Simulation summary

monoclinic ordered Ga0.75Al0.25P0.75As0.25 (Cm), uniaxial strain ∥ [010]: -1.5% by r2SCAN+rVV10 -> computed Eg 1.52 eV
tetragonal V8CN (P4/mmm) by MACE-MPA-0 (machine-learned potential) -> modulus of rigidity (Hill average) 26.78 GPa, aggregate Young's modulus Y (VRH) 76.99 GPa, single-crystal elastic constant C11 272.7 GPa, single-crystal elastic constant C12 167.5 GPa, single-crystal elastic constant C13 173.2 GPa, single-crystal elastic constant C33 275.6 GPa
tetragonal Hf3Ag3Sn2 (P4mm) by LDA -> volume 18.9 Å^3/atom
rhombohedral Y3AlO6 (R3), uniaxial strain ∥ [11-20]: -2.4% by HSE06@PBE -> computed Eg 6.48 eV
tetragonal PbZrO2Se (P4/mmm) by LDA -> computed Eg 0.78 eV
B2NP (P-6m2), at 1 GPa by LDA -> volume 12.2 Å^3/atom
BaSrZr2O6 (P4/mmm) by PBEsol -> volume 14.4 Å^3/atom
trigonal Ge2C (P3m1) by PBE -> density 5.753 g/cm^3, mean nearest-neighbor separation 2.190 angstrom, lattice parameter a 3.036 angstrom, c-axis lattice parameter 22.75 angstrom, mean distance between the carbon site and the 4 closest atoms 1.904 angstrom
orthorhombic Ta3CN2 (Amm2), -1.5% biaxial strain parallel to (001), zero out-of-plane strain by PBE -> computed Eg 0.00 eV
cubic Cu2S (Pn-3m), +3% isotropic strain within the (001) plane by r²SCAN -> computed Eg 1.24 eV [expt.: Cu2S (P21/c): band gap 1.2 eV (p-type)]
trigonal MnGeN2 (P3m1), +2% isotropic strain within the (0001) plane by SevenNet-0 (machine-learned potential) (remark: not the ground state) -> volume 12.5 Å^3/atom
wurtzite InP (P63mc) by GFN1-xTB (tight binding) -> softest optical mode frequency at q = 0 (negative if unstable) 46.27 cm-1
orthorhombic CoPdGeSi (Pmn2_1) by PBEsol -> formation energy -0.46 eV per atom
HfTa2C3 (Immm), -0.5% biaxial strain in the (001) plane by r²SCAN -> volume 11.4 Å^3/atom
orthorhombic In2AlNAs2 (Imm2) by PBEsol -> electronic density of states near the Fermi level (within about 0.2 eV) 0.093 states/eV per atom
alpha-quartz SiO2 (P3_121) by HSE06@PBE -> computed minimum direct band gap 7.835 eV [expt.: SiO2 (P42/mnm): optical gap 8.75 eV (single crystal, 290 K, optical absorption threshold)]